## CoCu₅Sn₆ (P3̄m1), +2% uniaxial strain along [1-100], other dimensions held
r²SCAN+rVV10 results
density of states within about 0.4 eV of the Fermi level: 0.440 states/eV per atom

## Ta3VO10 (Pm), +1.5% biaxial strain in the (100) plane
r²SCANh results
computed smallest direct gap: 2.656 eV

## wurtzite GaSb (P63mc)
GGA-PBEsol results
volume: 29 Å³ per atom

## rutile iron(II) fluoride
r²SCAN results
largest spin moment on one atom: 3.409 μB
experiment: ordered moment = 4.05 μB (rutile, powder, for Fe, neutron diffraction)

## Cu₂GaO₄Sc (P3̄m1)
GGA-PBE results
lowest optical phonon at the zone centre (negative if imaginary): 50.11 cm⁻¹
mean electronic relative permittivity: 5.904
long-wavelength refractive index (mean over directions): 2.430

## HfTi2Si2 (I4/mmm), on the lattice of HfNi2Si2
GGA-PBE results
computed band gap: 0.0 eV

## Co₂Fe₂N (P4/mmm), +1.6% biaxial strain in the (001) plane
MACE-MPA-0 (machine-learned potential) results
energy relative to the unstrained cell: 5.032 meV/atom
mean in-plane stress, positive in tension: 4.722 GPa

## TiCrN (Cmmm)
GGA-PBE results
density of states within about 0.2 eV of the Fermi level: 0.908 states/eV per atom